Simulation summary

Calculations on hexagonal LuNiPb (P63mc) (8 GPa) with DFT (PBEsol) yield a mean atomic volume of 18.4 Å³/atom.
Calculations on monoclinic Co2Ni2PdPt5 (P2/m) with PET-OMat-S (machine-learned potential) yield a mean atomic volume of 13.8 Å³/atom.
With r2SCAN-L, we obtain for SnGeSeTe (Pmmm) (at 4 GPa) a mean atomic volume of 25.7 Å³/atom.
When unstrained Ca2SnO4 (Pbam) is measured, the volume is 13.02 Å³/atom (diffraction). Calculations on Ca2SnO4 (Pbam) (+3% biaxial strain in the (001) plane) with rigid-ion Morse (force field) yield a mean atomic volume of 13.7 Å³/atom.
Calculations on monoclinic HgSeTe4Zn4 (Cm) (6 GPa) with r2SCAN meta-GGA yield a mean atomic volume of 25.9 Å³/atom.
Calculations on trigonal Al3As3GaSb (P3m1) (-1.2% equibiaxial strain in (0001)) with HSE06 hybrid DFT yield a mean atomic volume of 23.9 Å³/atom.
Calculations on orthorhombic STeV (I212121) with DFT (PBEsol) yield a mean atomic volume of 25.5 Å³/atom.
Experimentally, GaNi2Ti (Fm-3m) has a volume of 12.71 Å³/atom (diffraction). With BEEF-vdW, we obtain for tetragonal GaNi2Ti (P4/mmm) a mean atomic volume of 13.2 Å³/atom.
With SevenNet-l3i5 (machine-learned potential), we obtain for orthorhombic InRe5 (Cmmm) a mean atomic volume of 16.0 Å³/atom.
With MS2, we obtain for monoclinic Hf3O18Y4Zr3 (Cm) (5 GPa) a mean atomic volume of 13.6 Å³/atom.
With PET-OMAD-S (machine-learned potential), we obtain for tetragonal LaScZn6 (P4/mmm) a mean atomic volume of 17.5 Å³/atom.
With r2SCAN meta-GGA, we obtain for monoclinic CaCs2Mn2Te4 (C2/m) a mean atomic volume of 37.3 Å³/atom.
With DFT (PBEsol), we obtain for trigonal In2NTi6 (P-3m1) (1.5 GPa) a mean atomic volume of 15.6 Å³/atom.
Calculations on ZrTiO4 (I-4m2) with MACE-MPA-0 (machine-learned potential) yield a mean atomic volume of 13.4 Å³/atom.
Calculations on monoclinic S6Se2Sn3V (C2) with SevenNet-l3i5 (machine-learned potential) yield a mean atomic volume of 24.3 Å³/atom.
When unstrained In2Si2O7 (C2/m) is measured, the volume is 11.89 Å³/atom (300 K, diffraction). With r2SCAN meta-GGA, we obtain for monoclinic indium disilicate (In2Si2O7) (P21/m) (uniaxial [100] strain of +1.5%) a mean atomic volume of 11.8 Å³/atom.